Compound, Symmetry, System, Theory, Remark, Result, experiment
TiFe₃Al₂, "P4/mmm, no. 123", -, PET-OMat-S (machine-learned potential), -, elastic tensor component C44 97.32 GPa; Hill-averaged Poisson ratio 0.273; longitudinal sound speed in the polycrystalline material 6.730 km/s; transverse wave speed cT in a polycrystalline solid 3.760 km/s; θD from elastic constants 540.0 K, -
Ca₃Pb₆BiSb₂, "C2/m, no. 12", -, TM, -, density of states within about 0.4 eV of the Fermi energy 0.517 states/eV per atom, -
TiTa₂V₃N₆, "P3m1, no. 156", -, HSE06, -, V/N 9.3 A^3/atom, -
NbB₄, "P6₃/mmc, no. 194", -, PBEsol, without LO-TO splitting, highest phonon wavenumber at q = 0 (without LO–TO splitting) 922 cm-1, -
Rb₂LiAgThO₄, "Cm, no. 8", -, r2SCAN+D4, -, V/N 17.5 A^3/atom, -
AgAlSiTeSe₃, "P1, no. 1", -, PBEsol, doubtful, directional harmonic mean hole mass ⟨1/mh*⟩⁻¹ 1.273 m_0, -
Ag₂CuTaTe₄, "P4̄2m, no. 111", at 3 gigapascals, r2SCANh, -, computed lowest direct band-gap energy E_dir 2.301 eV, -
Rb3TlCl4, I4/mmm, -3% biaxial strain in the (100) plane, PBEsol, -, V/N 32.3 A^3/atom, -
Li3NbSe3Te, R3m, -, PBEsol, -, CBM effective mass 1.51 m_0, -
CoGa2, P4/mmm, "+2% biaxial strain in the (110) plane, other dimensions held", PBEsol, -, room-temperature resistivity 11.3 uOhm cm, -
1T-PdTe₂, -, "-2.25% strain along the [0001] axis, no transverse cell relaxation", LDA (VWN), -, computed VBM–CBM gap 0.00 eV, "unstrained PdTe2 (P-3m1): band gap = 0 eV (a metal, no gap)"
CsSiS₃, "P1̄, no. 2", -0.75% [100] uniaxial strain, PBEsol, -, static εr 8.4, -